r2SCAN meta-GGA gives Hf4Ni4Ga2SbAs (C2, No. 5) a calculated band gap of 0.61 eV.
PBEsol, harmonic predicts that Fe3CoSi4 (P3, No. 143) has a PBEsol frequency of the lowest zone-center optical mode (imaginary given as negative) of 164 1/cm, an ω_max(Γ) (PBEsol, no NAC) of 479 1/cm, a PBEsol frequency of the softest cell-doubling mode (negative values denote imaginary modes) of 94 1/cm, a most negative phonon frequency (PBEsol, 0 if no imaginary modes) of 0 1/cm, a maximum lattice vibrational frequency at the PBEsol level of 482 1/cm and a centroid of the PBEsol phonon density of states of 300 1/cm.
r2SCAN meta-GGA gives CuBSeS (Cc, No. 9) a density of 4.99 g cm⁻³, an energy above the lowest-energy combination of other phases of 35 meV/atom and a cohesion energy of 4.20 eV atom⁻¹.
r²SCAN+rVV10 gives Mg3P8Te3 (P21/m) a calculated EP at the smallest direct gap of 1.54 eV.
strained cells' levels (r²SCAN, without spin-orbit coupling) predicts that SnGeS2 (P21/m) has an electron deformation potential of 2.3 eV.
r²SCAN+rVV10 gives Pd3P4S2 (P21/c, No. 14) a density of 5.30 g cm⁻³, an energy above the lowest-energy combination of other phases of 10 meV/atom and a cohesion energy of 4.23 eV atom⁻¹.
r²SCAN+rVV10 predicts that MgAl2GeAs4 (I-4) has a density of 3.98 g cm⁻³ and a cohesion energy of 3.65 eV atom⁻¹.
r²SCAN+rVV10 gives LiGe3Te4 (Pm-3m, No. 221) a G-modulus of 20 GPa and a Young's modulus E of 54 GPa.
r²SCAN+rVV10 gives SrY2Te3 (Immm, No. 71) a cell volume per atom of 31.1 A^3/atom.
DFT (PBEsol) predicts that NbGe (Pnma, No. 62) has a cell volume per atom of 16.4 A^3/atom.
Experiment gives BiNbO4 (P-1) a band gap of 3.36 eV (powder, diffuse reflectance). HSE06 hybrid DFT gives triclinic bismuth niobate a calculated direct gap Eg^dir of 3.85 eV and a calculated band gap with SOC of 3.68 eV.
r²SCAN+U gives Nb2V2O5 (C2/m, No. 12) a cell volume per atom of 11.1 A^3/atom.
r²SCAN+rVV10 predicts that Bi2Sn2Te3 (R-3m, No. 166) has a magnetic moment of 0.00 μ_B/atom.
DFT (PBEsol) gives Si3C4P (P-43m, No. 215) a cell volume per atom of 10.1 A^3/atom.
Boltzmann equation in PET-MAD, on a structure that the potential relaxed and DFT didn't predicts that calcite-type AlBO3 (R-3c) (temperature: 300) has an off-diagonal share of the lattice thermal conductivity at room temperature in an MLIP-based BTE calculation of 1.27 %, a Γ_4ph/Γ_total of heat-carrying modes (300 K, BTE, ML potential) of 3.6 %, a phonon mean free path at 50% cumulative lattice thermal conductivity at room temperature (BTE, machine-learning potential) of 36.2 nm, an a-axis lattice thermal conductivity at room temperature (BTE, machine-learned potential) of 40.89 W m⁻¹ K⁻¹, a b-axis lattice thermal conductivity at room temperature (machine-learned interatomic potential, phonon BTE) of 40.89 W m⁻¹ K⁻¹ and a lattice thermal conductivity along [001] at room temperature obtained by solving the BTE with MLIP force constants of 39.71 W m⁻¹ K⁻¹.
r²SCAN+rVV10 predicts that CaO2 (calcium peroxide) (I4/mmm, No. 139) has a cell volume per atom of 11.8 A^3/atom.